When the (010) NiPdCoFe₃ surface [Amm2, #38] (5.3 Å slab) is calculated with LDA, the vacuum work function is 5.1 eV.

We ran GGA-PBE on a 2D sheet of TlH and found that its vacuum work function is 4.0 eV.

When the (100) TiZrSi₂ surface [P2₁/m, #11] (15.4 Å slab) is calculated with r²SCAN, the vacuum work function is 3.5 eV.

When the (010) WTa₄C₅ surface [Immm, #71] (6.6 Å slab) is calculated with GGA-PBE, the vacuum work function is 3.6 eV.

When C substituting for P (site 1 of 2) in a sheet of Ge4P2BrCl (12.5% C) is calculated with GGA-PBE, the vacuum work function is 5.6 eV.

We ran GGA-PBEsol on the (100) InAg₂N₂I surface [I4̄m2, #119] (4.3 Å slab) and found that its vacuum work function is 4.8 eV.

When the (100) WTaN₂ surface [Imm2, #44] (7.3 Å slab) is calculated with GGA-PBE, the vacuum work function is 4.6 eV.

When the (010) Pd₂GeSi surface [P2₁/m, #11] (5.2 Å slab) is calculated with GGA-PBE, the vacuum work function is 4.4 eV.

We ran GGA-PBE on the (110) SnPdZr surface [F4̄3m, #216] (8.9 Å slab) and found that its vacuum work function is 3.9 eV.

When a (001) film of Hf3C2N (about 14 Å thick) is calculated with optB88-vdW, the vacuum work function is 3.2 eV.

When the (11-20) surface of CdSnAs2 [R-3m] (8.0 Å film) is calculated with LDA, the vacuum work function is 4.9 eV.

When a 2D sheet of TiSSe is calculated with GGA-PBEsol, the vacuum work function is 5.5 eV.

We ran GGA-PBE on the (010) surface of Ti5VC6 [C2/m] (4.5 Å film) and found that its vacuum work function is 3.5 eV.

We ran r²SCAN on a sheet of NbCoTe2 and found that its vacuum work function is 4.5 eV.

We ran LDA on the (001) Au₂Cu surface [C2/c, #15] (4.6 Å slab) and found that its vacuum work function is 5.7 eV.

When the (110) rock-salt cadmium sulphide surface (5.7 Å slab) is calculated with r²SCAN, the vacuum work function is 4.9 eV. When CdS (wurtzite, P63mc) is measured, the work function is 4.4 eV (n-type).

When the (111) surface plane of ferrite (iron) (12.2 Å slab) is calculated with PW91, the vacuum work function is 3.5 eV. As measured, it has a work function of 4.81 eV (bcc, single crystal, (111) face, photoemission).

When the (010) GaAu surface [Pnma, #62] (5.6 Å slab) is calculated with r²SCAN, the vacuum work function is 4.3 eV.

We ran MS2 on a sheet of ReWS4 [Pm] (1 layer) and found that its vacuum work function is 4.5 eV.

When a sheet of HfTaTe4 [P2/m] (4 layers) is calculated with r2SCAN+D3(BJ), the vacuum work function is 4.6 eV.

We ran GGA-PBEsol on a 2D sheet of NbHfSe₄ [P2/m, #10] (1 monolayer) and found that its vacuum work function is 5.1 eV.

We ran r²SCAN on the (100) surface of VOTe [Cmmm] (12.8 Å film) and found that its vacuum work function is 5.2 eV.

When a 2D sheet of MoSTe [R3m, #160] (4 monolayers) is calculated with LDA (remark: doubtful), the vacuum work function is 6.0 eV.

We ran GGA-PBEsol on the (101̄0) ZnMg₂O₃ surface [P3̄m1, #164] (7.7 Å slab) and found that its vacuum work function is 4.1 eV.

We ran GGA-PBEsol on the (010) surface of VCrAs2 [Pmc21] (18.5 Å film) and found that its vacuum work function is 3.4 eV.

We ran GGA-PBE on the (110) surface of PtNiGeSi [Pmm2] (9.5 Å film) and found that its vacuum work function is 4.8 eV.

We ran GGA-PBE on the In(Ta) defect in a sheet of tantalum disulfide (dopant: In, 8.33%) (remark: doubtful: differences from other cells or methods may come from unequal k-meshes, smearings or other settings) and found that its vacuum work function is 5.2 eV.

When a 2D sheet of TiSTe (biaxial strain ε∥ = +3%) is calculated with GGA-PBE (remark: doubtful), the vacuum work function is 4.8 eV.

When the (100) Ti₂SiGe surface [C2/m, #12] (4.4 Å slab) is calculated with LDA, the vacuum work function is 3.9 eV.

When a 2D sheet of Mo₂W₂STe₇ [Pm, #6] (2 monolayers) is calculated with PBE+rVV10L (remark: doubtful), the vacuum work function is 4.5 eV.

When the (111) rhodium metal surface (15.3 Å slab) is calculated with GGA-PBE, the vacuum work function is 5.1 eV. Measurements on it find a work function of 5.6 eV ((111) face).

When the (100) Ti₅ZrN₆ surface [C2/m, #12] (6.5 Å slab) is calculated with GGA-PBE, the vacuum work function is 3.0 eV.